Ge3Si3N8 (Pm) (+3% uniaxial strain along [100]) was studied in GLLB-SC, where its electron band mass equals 0.36 m_0. In the lab, BN (hexagonal (layered), P63/mmc) shows a smallest direct gap of 6.42 eV (film, 300 K, photocurrent excitation spectroscopy). Within HSE06@PBE, BN (#42) (-3% [001] uniaxial strain, lateral dimensions fixed) is found to have a calculated min. direct gap of 6.004 eV. Within PBEsol, PtPdTe4 (#10) (biaxial ε∥ = -1%, (001) plane) is found to have a length of lattice vector a of 5.061 Å, a b of 4.001 Å, a unit-cell edge length c of 7.054 Å, a ρ of 9.440 g/cc, a ⟨dNN⟩ of 2.685 Å and a shortest Pt–X distance (X in the first shell) of 2.683 Å. Hf3ZrO8 (#71) was studied in MACE-MPA-0 (machine-learned potential), where its cell volume per atom equals 13 A^3/atom.